Calculations on Fe₆Ge₂B (space group P-62m, hexagonal) with r2SCAN yield a cell volume per atom of 11.4 Å3/atom.
With r²SCAN+rVV10, we obtain for CaTm₂Te₄ (space group P2/m, monoclinic) a cell volume per atom of 33.4 Å3/atom.
With r²SCAN+rVV10, we obtain for ThWSn2 (space group Pnma) a cell volume per atom of 24.5 Å3/atom.
With r2SCAN, we obtain for Sr₂TaN₃ (space group C2/c, monoclinic) a cell volume per atom of 17.8 Å3/atom. In the lab, it shows a volume of 17.68 Å³/atom (diffraction).
With r²SCAN+rVV10, we obtain for ThTe₃ (space group Cmcm, orthorhombic) a cell volume per atom of 31.9 Å3/atom.
Calculations on NpGaGe₂ (space group P4/mmm, tetragonal) with r2SCAN yield a cell volume per atom of 19.3 Å3/atom.
Calculations on ZnMnCl₄ (space group Cmcm, orthorhombic) with r²SCAN+U+rVV10 yield a cell volume per atom of 22.6 Å3/atom.
With r2SCAN, we obtain for clinopyroxene CaMnGe₂O₆ a cell volume per atom of 12.4 Å3/atom.